Au₅Cd (space group F4̄3m) by PET-OMat-S (machine-learned potential) -> volume 19.7 A^3/atom
L10 PtZn (space group P4/mmm), external pressure of 7.5 GPa by PET-OMAD-S (machine-learned potential) -> volume 13.4 A^3/atom; vs lab value: PtZn (P4/mmm) at ambient pressure: volume 14.40 Å³/atom (diffraction)
AlHfCN (space group R3m) by PBEsol (remark: without LO-TO splitting) -> maximum zone-center phonon frequency (no LO-TO splitting) 700 cm-1
zinc-blende boron monophosphide (space group F4̄3m), biaxial ε∥ = -0.75%, (110) plane by r2SCAN -> CBM effective mass 0.31 m_e; vs lab value: unstrained BP (zincblende, F-43m): electron mass 0.67 m_e (300 K)
AlCu (space group R3̄m), cell parameters taken from PtCu by PBEsol -> basal-plane ρλ 7.537 10⁻¹⁶ Ω m², ρλ along the c-axis 9.753 10⁻¹⁶ Ω m²
CdSeTeZn (space group R3m) by PET-OMAD-S (machine-learned potential) (remark: without LO-TO splitting) -> maximum zone-center phonon frequency (no LO-TO splitting) 183 cm-1
shandite-type Ni3Sn2S2 (space group R-3m), +1.2% uniaxial strain along [0001] by MACE-MPA-0 (machine-learned potential) -> volume 16.5 A^3/atom; vs lab value: unstrained Ni3Sn2S2 (R-3m): volume 16.19 Å³/atom (diffraction)
HfIr₃ (space group Pm3̄m), biaxial ε∥ = +2.4%, (001) plane by r2SCAN -> lowest optical phonon frequency at Γ (imaginary shown as negative) 119.4 cm-1
HfSiC2 (space group P3m1) by AM05 -> volume 12.9 A^3/atom
CuAu-type GaInP₂ by PET-OMAD-S (machine-learned potential) -> VRH shear modulus G 34.55 GPa, Young's modulus (Voigt–Reuss–Hill average) 89.13 GPa, highest phonon frequency at q = 0 for the cell used in the calculation 334.4 cm-1, alloy formation enthalpy from the F4̄3m parent compounds InP and GaP 21.75 meV per atom, Poisson's ratio (Hill) 0.290, longitudinal wave velocity of the polycrystalline aggregate 5.086 km s⁻¹
rock-salt NaCl (space group Fm-3m), -0.75% biaxial strain in the (001) plane by LDA -> lowest optical phonon frequency at Γ (imaginary shown as negative) 189.7 cm-1
zinc-blende beryllium selenide by PBEsol -> volume 16.9 A^3/atom
rock-salt caesium fluoride (space group Fm3̄m) by PBEsol -> VRH shear modulus G 10.64 GPa, Young's modulus (Voigt–Reuss–Hill average) 28.06 GPa, elastic stiffness constant C11 48.73 GPa, elastic stiffness constant C12 14.27 GPa, elastic stiffness constant C44 7.62 GPa; vs lab value: shear modulus 9.61 GPa (NaCl structure, polycrystal, 298 K, Voigt-Reuss-Hill average of single-crystal constants, from single-crystal elastic constants), Young's modulus 25.41 GPa (NaCl structure, polycrystal, 298 K, Voigt-Reuss-Hill average of single-crystal constants, from single-crystal elastic constants), C11 44.06 GPa (NaCl structure, single crystal, 298 K, adiabatic, ultrasonic), C12 13.8 GPa (NaCl structure, single crystal, 298 K, adiabatic, ultrasonic), C44 7.58 GPa (rocksalt)
CNb₂P (space group P6₃/mmc) by PBEsol -> unit-cell parameter a 3.266 Å, lattice constant c 11.54 Å, ρ 7.126 g/cm^3, avg. NN distance rNN 2.297 Å; vs lab value: a = 3.287, c = 11.553 Å (293 K, powder XRD), density 7.09 g/cm³ (theoretical density from lattice parameters)
α-titanium (space group P6₃/mmc) by r2SCAN -> basal-plane ρλ 13.02 10⁻¹⁶ Ω m², ρλ along the c-axis 10.42 10⁻¹⁶ Ω m²
ZnTe (zinc telluride), +3% strain along the [111] axis, no transverse cell relaxation by HSE06@PBE -> computed Eg^dir 1.961 eV; vs lab value: unstrained ZnTe (cubic, F-43m): band gap 2.28 eV (300 K, direct)